Simulation summary

| Compound | Space group | System | Theory | Remark | Result | experiment |
|---|---|---|---|---|---|---|
| Hg3Zn3SSe5 | P3m1 | - | PBEsol | - | Voigt–Reuss–Hill shear modulus 18.85 GPa; Hill Young's modulus EH 50.97 GPa; C11 79.59 GPa; C12 45.13 GPa; C13 40.66 GPa; C33 108.6 GPa | - |
| CsHSb2MoO9 | P2_1/c | - | PET-OMat-S (machine-learned potential) | - | Voigt–Reuss–Hill shear modulus 12.76 GPa; Hill Young's modulus EH 33.18 GPa; VRH Poisson's ratio 0.301; longitudinal sound speed in the polycrystalline material 3.219 km/s; vt (polycrystal) 1.719 km/s; Debye temperature (elastic) 222.5 K | - |
| Ag2AlBiO4 | P2/m | - | PBEsol | - | Voigt–Reuss–Hill shear modulus 36.81 GPa; Hill Young's modulus EH 100.4 GPa; VRH Poisson's ratio 0.364; longitudinal sound speed in the polycrystalline material 4.763 km/s; vt (polycrystal) 2.203 km/s | - |
| Fe3Ru4Si | I4/mmm | - | PET-OMat-S (machine-learned potential) | - | Voigt–Reuss–Hill shear modulus 106.0 GPa; Hill Young's modulus EH 269.7 GPa; ω_max(Γ) of the simulation cell 322.6 cm⁻¹; VRH Poisson's ratio 0.272; longitudinal sound speed in the polycrystalline material 5.933 km/s; vt (polycrystal) 3.318 km/s | - |
| ScFeMo4 | C2/m | - | PET-OMat-S (machine-learned potential) | - | Voigt–Reuss–Hill shear modulus 48.45 GPa; Hill Young's modulus EH 133.2 GPa; VRH Poisson's ratio 0.375; longitudinal sound speed in the polycrystalline material 5.346 km/s; vt (polycrystal) 2.392 km/s; Debye temperature (elastic) 319.9 K | - |
| Mg2HgCdTe4 | P3m1 | - | SevenNet-0 (machine-learned potential) | - | Voigt–Reuss–Hill shear modulus 10.97 GPa; Hill Young's modulus EH 29.92 GPa; C11 51.93 GPa; C12 30.99 GPa; C13 26.18 GPa; C33 57.37 GPa | - |
| Li3AcBi2 | P-3m1 | - | SevenNet-l3i5 (machine-learned potential) | - | Voigt–Reuss–Hill shear modulus 12.73 GPa; Hill Young's modulus EH 34.22 GPa; C11 52.35 GPa; C12 25.52 GPa; C13 28.21 GPa; C33 61.48 GPa | - |
| IrPtNi2Al4 | I4mm | - | MACE-MPA-0 (machine-learned potential) | - | Voigt–Reuss–Hill shear modulus 49.80 GPa; Hill Young's modulus EH 137.4 GPa; C11 289.0 GPa; C12 102.7 GPa; C13 181.9 GPa; C33 196.8 GPa | - |
| MoFeB2 | Pnma | - | SevenNet-l3i5 (machine-learned potential) | - | Voigt–Reuss–Hill shear modulus 61.64 GPa; Hill Young's modulus EH 166.1 GPa; VRH Poisson's ratio 0.347; longitudinal sound speed in the polycrystalline material 5.846 km/s; vt (polycrystal) 2.829 km/s; Debye temperature (elastic) 449.4 K | - |
| PtCuSn6 | R-3 | same cell size and shape as PtAgSn6 | PET-OMAD-S (machine-learned potential) | - | Voigt–Reuss–Hill shear modulus 7.42 GPa; Hill Young's modulus EH 21.23 GPa; C11 67.66 GPa; C12 40.43 GPa; C13 47.71 GPa; C33 53.43 GPa | - |
| GaAl2Bi3 | P3m1 | same cell size and shape as GaAl2Sb3 | r2SCAN | - | Voigt–Reuss–Hill shear modulus 25.52 GPa; Hill Young's modulus EH 67.69 GPa; C11 104.4 GPa; C12 48.26 GPa; C13 42.18 GPa; C33 109.6 GPa | - |
| CrCo4 | I4/m | - | MACE-MPA-0 (machine-learned potential) | - | Voigt–Reuss–Hill shear modulus 120.7 GPa; Hill Young's modulus EH 305.4 GPa; C11 348.6 GPa; C12 128.5 GPa; C13 168.5 GPa; C33 322.7 GPa | - |
| SrLa2Se2F4 | I4/mmm | same cell size and shape as SrLa2S2F4 | SevenNet-0+D3(BJ) (machine-learned potential) | - | Voigt–Reuss–Hill shear modulus 40.74 GPa; Hill Young's modulus EH 107.0 GPa; C11 148.3 GPa; C12 59.01 GPa; C13 77.09 GPa; C33 139.9 GPa | - |
| MgSc2GeO6 | R3 | on the lattice of MgSc2HfO6 | PBEsol | - | Voigt–Reuss–Hill shear modulus 70.52 GPa; Hill Young's modulus EH 175.9 GPa; C11 246.1 GPa; C12 95.85 GPa; C13 47.30 GPa | - |
| Co4Cu3Ni | Immm | - | EAM (force field) | - | Voigt–Reuss–Hill shear modulus 65.03 GPa; Hill Young's modulus EH 171.4 GPa; VRH Poisson's ratio 0.318; longitudinal sound speed in the polycrystalline material 5.238 km/s; vt (polycrystal) 2.706 km/s; Debye temperature (elastic) 401.5 K | - |
| VAl2Fe | Cccm | - | SevenNet-0 (machine-learned potential) | doubtful: it relaxed to a cell whose proportions differ from the given one's by over 8% | Voigt–Reuss–Hill shear modulus 40.19 GPa; Hill Young's modulus EH 110.7 GPa; ω_max(Γ) of the simulation cell 393.3 cm⁻¹; energy relative to the ordered I4/mmm structure 12.43 meV per atom; VRH Poisson's ratio 0.377; longitudinal sound speed in the polycrystalline material 6.396 km/s | - |
| GaBr2 | C2/m | - | LDA | - | Voigt–Reuss–Hill shear modulus 10.34 GPa; Hill Young's modulus EH 27.09 GPa; relative total energy (Cm phase taken as zero) -23.00 meV per atom; VRH Poisson's ratio 0.310 | - |
| CeLi2Au3 | P4/mmm | - | SevenNet-l3i5 (machine-learned potential) | - | Voigt–Reuss–Hill shear modulus 17.04 GPa; Hill Young's modulus EH 46.69 GPa; C11 59.49 GPa; C12 50.46 GPa; C13 64.59 GPa; C33 123.0 GPa | - |
| MgCd3Se2Te2 | Cmm2 | - | PET-MAD-S 1.6 (machine-learned potential) | - | Voigt–Reuss–Hill shear modulus 13.89 GPa; Hill Young's modulus EH 37.50 GPa; VRH Poisson's ratio 0.350; longitudinal sound speed in the polycrystalline material 3.428 km/s; vt (polycrystal) 1.647 km/s; Debye temperature (elastic) 174.7 K | - |
| ZrNiSi2 | Cmcm | - | MACE-MPA-0 (machine-learned potential) | - | Voigt–Reuss–Hill shear modulus 53.05 GPa; Hill Young's modulus EH 142.5 GPa; VRH Poisson's ratio 0.343; longitudinal sound speed in the polycrystalline material 6.187 km/s; vt (polycrystal) 3.024 km/s; Debye temperature (elastic) 412.4 K | - |
| AgZnAsO4 | I-4 | - | SevenNet-0 (machine-learned potential) | - | Voigt–Reuss–Hill shear modulus 16.88 GPa; Hill Young's modulus EH 45.16 GPa; C11 77.37 GPa; C12 48.61 GPa; C13 37.11 GPa; C33 45.00 GPa | - |
| Ag7Ni | C2/m | - | EAM (force field) | - | Voigt–Reuss–Hill shear modulus 33.54 GPa; Hill Young's modulus EH 91.28 GPa; VRH Poisson's ratio 0.361; longitudinal sound speed in the polycrystalline material 3.880 km/s; vt (polycrystal) 1.810 km/s; Debye temperature (elastic) 238.3 K | - |
| Ti3Co7 | C2/m | - | MACE-MPA-0 (machine-learned potential) | - | Voigt–Reuss–Hill shear modulus 65.46 GPa; Hill Young's modulus EH 175.8 GPa; VRH Poisson's ratio 0.343; longitudinal sound speed in the polycrystalline material 5.963 km/s; vt (polycrystal) 2.916 km/s; Debye temperature (elastic) 426.0 K | - |
| Cu2In4AsPSe4 | C222 | - | PET-OMAD-S (machine-learned potential) | - | Voigt–Reuss–Hill shear modulus 23.02 GPa; Hill Young's modulus EH 61.15 GPa; VRH Poisson's ratio 0.328; longitudinal sound speed in the polycrystalline material 4.015 km/s; vt (polycrystal) 2.030 km/s; Debye temperature (elastic) 231.8 K | - |
| ordered InTe0.5Se0.5 | P3m1 | - | rev-vdW-DF2 | - | Voigt–Reuss–Hill shear modulus 13.44 GPa; Hill Young's modulus EH 34.00 GPa; C11 53.91 GPa; C12 18.05 GPa; C13 13.27 GPa; C33 30.06 GPa | - |
| Lu2Fe17 | R-3m | - | MACE-MPA-0 (machine-learned potential) | - | Voigt–Reuss–Hill shear modulus 68.84 GPa; Hill Young's modulus EH 172.4 GPa; C11 202.8 GPa; C12 67.11 GPa; C13 72.37 GPa; C33 217.5 GPa | - |
| wurtzite HgTe | P6_3mc | - | PET-MAD-S 1.6 (machine-learned potential) | - | Voigt–Reuss–Hill shear modulus 13.92 GPa; Hill Young's modulus EH 37.35 GPa; C11 59.26 GPa; C12 33.32 GPa; C13 23.89 GPa; C33 73.22 GPa | HgTe (F-43m): shear modulus = 14.7 GPa, Young's modulus = 39.4 GPa (290 K, Hill average from single-crystal stiffnesses) |
| YO | Fm-3m | - | PET-OMat-S (machine-learned potential) | - | Voigt–Reuss–Hill shear modulus 83.34 GPa; Hill Young's modulus EH 204.2 GPa; C11 285.3 GPa; C12 42.90 GPa; C44 64.60 GPa; VRH Poisson's ratio 0.225 | - |
| Hf3TiP4 | P-3m1 | - | PET-OMAD-S (machine-learned potential) | - | Voigt–Reuss–Hill shear modulus 78.51 GPa; Hill Young's modulus EH 199.8 GPa; ω_max(Γ) of the simulation cell 406.6 cm⁻¹; energy relative to the ordered P3m1 structure 3.873 meV per atom; VRH Poisson's ratio 0.273; longitudinal sound speed in the polycrystalline material 5.379 km/s | - |
| Nb2Mn3Mo | R-3m | - | SevenNet-0 (machine-learned potential) | - | Voigt–Reuss–Hill shear modulus 40.78 GPa; Hill Young's modulus EH 114.4 GPa; C11 252.8 GPa; C12 166.7 GPa; C13 170.1 GPa; C33 245.2 GPa | - |
| Ta4CoNi3Si4 | Pmm2 | - | PET-OMat-S (machine-learned potential) | doubtful: the cell is unstable against strain in DFT | Voigt–Reuss–Hill shear modulus 55.48 GPa; Hill Young's modulus EH 149.7 GPa; VRH Poisson's ratio 0.350; longitudinal sound speed in the polycrystalline material 4.973 km/s; vt (polycrystal) 2.391 km/s; Debye temperature (elastic) 322.6 K | - |
| Ag6Cu | R-3 | - | GFN1-xTB (tight binding) | - | Voigt–Reuss–Hill shear modulus 18.53 GPa; Hill Young's modulus EH 52.59 GPa; C11 138.3 GPa; C12 96.29 GPa; C13 90.91 GPa; C33 144.5 GPa | - |